Simulation summary

We ran SevenNet-l3i5 (machine-learned potential) on trigonal CrHf₂N₃ (P3̄m1) and found that its atomic volume is 10.6 Å3/atom. When Be3MnCoZn3 (P-4m2) (+1.5% shear strain between [110] and [001]) is calculated with DFT (LDA), the magnetic moment is 0.20 μB per atom. When orthorhombic K₃Nb₂O₉Ta (Amm2) is calculated with DFT-PBEsol, the E_f is -2.68 eV atom⁻¹. We ran DFT-PBEsol on delafossite CuO₂Sc (R3̄m) (remark: without LO-TO splitting) and found that its highest-frequency Γ mode without LO–TO splitting is 693 cm⁻¹. We ran PBE+D3(BJ) on tetragonal CdTe₂Zn (P4̄m2) ((110) in-plane biaxial strain of -1.2%) and found that its atomic volume is 31.0 Å3/atom. When In5AgTe3 (P-62m) is calculated with DFT-r2SCAN, the D(E) averaged from about 0.2 eV below to about 0.2 eV above E_F is 0.337 states/eV per atom. We ran PET-OMat-S (machine-learned potential) on orthorhombic GeSiZr₂ (Pmmm) and found that its atomic volume is 18.8 Å3/atom. When Zn2SnGeO6 (R3) is calculated with rigid-ion Morse (force field), the atomic volume is 10.2 Å3/atom. When TaMoC2 (R-3m) (+2.4% biaxial strain in the (10-10) plane) is calculated with DFT-PBEsol, the atomic volume is 10.9 Å3/atom. We ran DFT-PBEsol on orthorhombic Si₄Ti₃V (Pmmm) (+1% biaxial strain in (001), no Poisson relaxation) and found that its mean nearest-neighbor separation is 2.567 Å, its min. V–1NN distance is 2.550 Å and its longest V bond length in the first coordination shell is 2.808 Å. We ran BLYP on rhombohedral AlGaIn₅N₇ (R3m) (remark: doubtful: it includes the strain energy of another functional's geometry) and found that its E_f is -0.21 eV atom⁻¹. Experiment gives unstrained O2Si (P6222) a volume of 13.23 Å³/atom (diffraction). We ran SevenNet-0 (machine-learned potential) on hexagonal O₂Si (P6₂22) (-1.2% strain applied along the [11̄00] axis) and found that its atomic volume is 14.0 Å3/atom. We ran DFT-PBEsol on tetragonal HfO₆Sr₂Zr (P4/mbm) and found that its calculated bandgap is 3.86 eV. When LaLuGa2O6 (P4/mmm) is calculated with RPBE (remark: doubtful), the hole eff. mass (directional harmonic avg.) is 1.846 m_0. When cubic CHf₄N₃ (Pm3̄m) ((001) in-plane biaxial strain of +1%) is calculated with PET-MAD-S 1.6 (machine-learned potential), the atomic volume is 12.0 Å3/atom. In the lab, BaO3Zr (Pm-3m) shows a band gap of 5.3 eV (cubic perovskite). We ran HSE06@PBE on cubic BaO₃Zr (Pm-3m starting model) and found that its calculated bandgap is 5.05 eV. We ran PET-OMAD-S (machine-learned potential) on TaVP2 (C2) (-0.5% biaxial strain in the (001) plane) and found that its atomic volume is 14.2 Å3/atom. We ran DFT-r2SCAN on hexagonal GeNiSi (P6₃/mmc) and found that its atomic volume is 13.9 Å3/atom. When rhombohedral BaHfN₂ (R3m) ((0001) in-plane biaxial strain of +1.2%) is calculated with DFT-PBEsol, the lowest zone-center optical phonon frequency (negative if imaginary) is 72.26 cm⁻¹ and the average high-frequency dielectric constant is 7.082. We ran TPSS on cubic perovskite F₃MnTl (under uniaxial strain of +2.25% in the [001] direction, other dimensions fixed) (remark: doubtful) and found that its hole eff. mass (directional harmonic avg.) is 3.156 m_0. We ran SevenNet-0+D3(BJ) (machine-learned potential) on cubic Ge₅N₈Si (F4̄3m) and found that its bulk modulus K is 260 GPa. We ran DFT-PBEsol on monoclinic Li₄Mg (C2/m) ((001) in-plane biaxial strain of -1.5%) and found that its longest Li bond length in the first coordination shell is 3.710 Å and its relative change in the (001) interplanar spacing is 1.018 %. We ran r²SCAN+D3(BJ) on sulvanite-type Cu₃Se₄Ta (+2.4% strain applied along the [111] axis) (remark: without LO-TO splitting) and found that its highest-frequency Γ mode without LO–TO splitting is 281 cm⁻¹. When Si2GeSn (P3m1) is calculated with MACE-MPA-0 (machine-learned potential), the atomic volume is 24.7 Å3/atom.